Computed values

Crystal & Symmetry & System & Theory & Remark & Result & observed \\
\hline
Pt1 Sr1 Zn1 & P-6m2, No. 187 & In$_\text{Zn}$, 1-in-8 replacement & DFT (PBEsol) & - & energy of substitution 0.17 eV & - \\
Cu1 Ga3 Hf3 & C2/m, No. 12 & Zr$_\text{Hf}$ (9-fold site), 1-in-18 replacement & hybrid DFT (HSE06) & - & near-Fermi-level density of states (DOS, window half-width ≈ 0.4 eV) 0.444 states/eV per atom & - \\
(1 0 0) Ga1 In4 N5 surface & Imm2, No. 44 & 5.2 Å thick layer & HSEsol & - & ionization potential (IP) 5.71 eV & - \\
BiSbSe4 & P-1 & - & r2SCAN+D3(BJ) & - & V/N 28.8 Å³/atom & - \\
Mg1 S4 Zn3 & Pmm2, No. 25 & Se$_\text{S}$ (next to 2 Mg and 2 Zn), 1-in-16 replacement & DSH & - & theoretical largest gap near E$_{F}$ 4.036 eV; theoretical E$_{LUMO}$ − E$_{HOMO}$ 4.036 eV & Zn0.75Mg0.25S (alloy, P63mc): band gap = 3.95 eV (film, 300 K, optical transmission) \\
(1 0 1) rutile VO$_{2}$ surface & - & 7.2 Å thick layer & HSEsol & - & largest single-site spin moment (m$_{max}$) 1.512 μ_B & - \\
C1 N3 Nb3 Zr1 & P3m1, No. 156 & - & MS-B86bl & - & near-Fermi-level density of states (DOS, window half-width ≈ 0.2 eV) 0.417 states/eV per atom & - \\
Ba$_{2}$LuO$_{6}$Sb & Fm$\bar{3}$m & neutral Sb-on-Lu antisite defect, 40 atoms/cell & DFT (PBEsol) & - & theoretical largest gap near E$_{F}$ 2.126 eV; theoretical E$_{LUMO}$ − E$_{HOMO}$ 2.126 eV & - \\
(0 1 0) Al4 As4 Ga1 P1 surface & Cm, No. 8 & 6.0 Å thick layer & HISS & - & theoretical E$_{g}$ (direct) 1.437 eV & - \\
Bi2 K1 Rb1 Sr2 & P4mm, No. 99 & - & PET-OMat-S (machine-learned potential) & - & V/N 48.1 Å³/atom & - \\
(0 0 1) B3 Nb1 Sc1 surface & Cmcm, No. 63 & 10.9 Å thick layer & DFT (r2SCAN) & - & average nearest-neighbor distance ⟨d$_{NN}$⟩ 2.039 Å; film thickness t from the outermost nuclear positions 9.727 Å; minimum nearest-neighbour distance 1.723 Å & - \\
In & Im-3m & - & PET-OMAD-S (machine-learned potential) & - & V/N 25.8 Å³/atom & In (I4/mmm): volume = 26.02 Å³/atom (diffraction) \\
(0 1 0) Ge3 Pt6 Si1 surface & Amm2, No. 38 & 5.2 Å thick layer & HSE03 & - & work function φ 5.13 eV & - \\
Cs2 H2 Pd1 & I4/mmm, No. 139 & Rb$_\text{Cs}$, 1-in-10 replacement & DFT (r2SCAN) & - & energy of substitution 0.07 eV & - \\
Zr4N3 & C2/m & neutral N vacancy (site 2 of 2), 42-atom cell & r2SCAN+SOC & - & near-Fermi-level density of states (DOS, window half-width ≈ 0.4 eV) 0.398 states/eV per atom & - \\
1T'-WTe2 & P21/m & sheet, 4 layers & r2SCAN+rVV10 & - & cleavage energy 0.36 J m-2 & - \\
Bi1 Br1 Se1 & P3m1, No. 156 & freestanding sheet, 2-layer & TPSS & doubtful & ionization potential (IP) 5.91 eV & - \\
As3 Ba2 Pd4 Zn1 & P-4m2, No. 115 & Au$_\text{Pd}$ (site 2 of 3), 1-in-16 replacement & HISS & - & near-Fermi-level density of states (DOS, window half-width ≈ 0.4 eV) 0.338 states/eV per atom & - \\
Ga4AlP4As & I-4m2 & (100) surface, 3.9 Å film & DFT (PBEsol) & - & surface formation energy 0.69 J m-2 & - \\
YIr2GaSi & P4/nmm & (100) surface, 6.1 Å film & r2SCAN+SOC & - & work function φ 4.31 eV & - \\
Ag1 Cu9 & C2/m, No. 12 & - & PET-MAD-S 1.6 (machine-learned potential) & - & G$_{Hill}$ 46.16 GPa; Hill-averaged Young's modulus 123.6 GPa; isotropic Poisson ratio (VRH) 0.339; v$_{L}$ (polycrystal) 4.508 km/s; transverse elastic wave velocity in the polycrystal 2.223 km/s; Debye temperature derived from elastic moduli 323.8 K & - \\
Cr1 S3 Sc1 & R-3, No. 148 & neutral Vac$_\text{Sc}$, 30-atom host supercell & mBEEF & - & total spin moment m$_{s}$ of the cell 15 μ_B; largest single-site spin moment (m$_{max}$) 3.040 μ_B & - \\
Ca2MgSe3 & Immm & (100) surface, 8.1 Å film & DFT (PBEsol) & - & ionization potential (IP) 4.64 eV & - \\
(1 0 0) Au2 Bi1 Y2 surface & P4/mbm, No. 127 & 11.8 Å thick layer & MS-PBEl & doubtful: it includes the strain energy of another functional's geometry & surface formation energy 1.11 J m-2 & - \\